Within PBEsol, trigonal Nb2C [P-3m1] is found to have a volume of 13.8 Å³ per atom.
β-InSe [P63/mmc] (at 2 GPa) was studied in B1WC, where its theoretical smallest direct gap equals 1.241 eV. Experimentally, InSe (P63/mmc) at ambient pressure has a band gap of 1.34 eV (single crystal, 17 K, optical absorption edge).
UNi4In [F-43m] (+1.5% uniaxial strain along [110]) was studied in SevenNet-0 (machine-learned potential), where its volume equals 14.4 Å³ per atom.
Within mBEEF, rhombohedral MoNbS2Se2 [R3m] (pressurized to 3 GPa) is found to have a density of states within about 0.2 eV of the Fermi level of 0.457 states/eV per atom.
Within rVV10, trigonal Sn2VTiS8 [P-3m1] (biaxial ε_∥ = -3.6%, (0001) plane) is found to have a volume of 20.3 Å³ per atom.
Within LDA, monoclinic Pt3CoFe2 [P2/m] is found to have a density of states within about 0.2 eV of the Fermi level of 0.937 states/eV per atom, a spin polarisation near the Fermi level of -46.31 % and a largest spin moment on one atom of 2.784 μB.
tetragonal NiPt2Co3Mn2 [I-4m2] was studied in HSE12, where its net magnetic moment equals 1.89 μB per atom.
y-Y2Si2O7 (biaxial ε_∥ = +0.5%, (010) plane) was studied in MACE-MPA-0 (machine-learned potential), where its volume equals 13.4 Å³ per atom. When unstrained Y2Si2O7 (P21/m) is measured, the volume is 12.79 Å³/atom (diffraction).
Within PET-OMat-S (machine-learned potential), triclinic SnGeSi6 [P1] is found to have a formation energy of 0.06 eV per atom.
tetragonal Cr2B [I4/mcm] (pressurized to 1.5 GPa) was studied in HSE06, where its density of states within about 0.2 eV of the Fermi level equals 0.373 states/eV per atom.
tetragonal Mo8V [I4/mmm] was studied in PET-OMAD-S (machine-learned potential), where its elastic constant C44 equals 71.99 GPa, its Poisson's ratio (Hill average) equals 0.340, its longitudinal speed of sound in a polycrystal equals 6.083 km/s, its transverse speed of sound in a polycrystal equals 2.999 km/s and its elastic Debye temperature equals 405.9 K.
Within OFR2, tetragonal Nb3C2 [P4/mbm] is found to have a volume of 12.0 Å³ per atom.
Within r²SCAN, NiAsO2 [P1] (spins ferromagnetic) is found to have a lattice constant a of 3.955 Å, a lattice constant b of 5.185 Å, a lattice constant c of 5.598 Å, a density of 5.383 g/cm³ and a mean distance to the nearest neighbour of 1.805 Å.
tetragonal V5S4 [I4/m] was studied in vdW-DF2, where its density of states within about 0.2 eV of the Fermi level equals 0.662 states/eV per atom.
Within r²SCAN, triclinic Hf3Al2YC5N [P1] (cell parameters taken from YSc2Hf3C5N) is found to have a mean distance to the nearest neighbour of 2.174 Å and a mean distance from the Al site to its 6 nearest neighbours of 2.384 Å.
orthorhombic Cd5FeZr6 [Immm] was studied in PBEsol, where its density equals 8.052 g/cm³, its mean distance to the nearest neighbour equals 2.806 Å, its lattice constant a equals 4.815 Å, its lattice constant b equals 7.043 Å, its lattice constant c equals 14.17 Å and its mean distance from the Cd site to its first shell of neighbours equals 3.168 Å.
Within EAM (force field), orthorhombic Ni4Pt3Co [Imm2] is found to have a shear modulus (Hill average) of 57.96 GPa, a Young's modulus (Hill average) of 158.9 GPa, a Poisson's ratio (Hill average) of 0.371, a longitudinal speed of sound in a polycrystal of 4.325 km/s, a transverse speed of sound in a polycrystal of 1.960 km/s and an elastic Debye temperature of 286.6 K.
Nb3Te [Pm-3n] was studied in PET-OMAD-S (machine-learned potential), where its formation energy equals -0.23 eV per atom.
Within GW (G0W0@r2SCAN), BeZn5S4Te2 [R3] is found to have a theoretical smallest direct gap of 2.476 eV and a median energy of the optical transitions of 6.788 eV.
orthorhombic Cu2TeS [Cmc2_1] was studied in PBEsol, where its lowest optical phonon at the zone centre (negative if imaginary) equals 38.43 cm⁻¹.
Within GAM, Ca3Y [Cmmm] (at 6 GPa) is found to have a volume of 32.2 Å³ per atom.
orthorhombic C18Br6 [Fdd2] (pressurized to 1.5 GPa) was studied in rVV10 (remark: without LO-TO splitting), where its highest zone-center phonon frequency equals 2155 cm⁻¹.
MnFe3PdNi3 [Imm2] was studied in rev-vdW-DF2, where its density of states within about 0.2 eV of the Fermi level equals 0.974 states/eV per atom, its spin polarisation near the Fermi level equals -7.32 % and its largest spin moment on one atom equals 2.834 μB.
Within r²SCAN, SnGe7 [P-4m2] is found to have a shear modulus (Hill average) of 46.89 GPa, a Young's modulus (Hill average) of 113.6 GPa, an elastic constant C11 of 133.5 GPa, an elastic constant C12 of 20.97 GPa, an elastic constant C13 of 42.12 GPa and an elastic constant C33 of 112.9 GPa.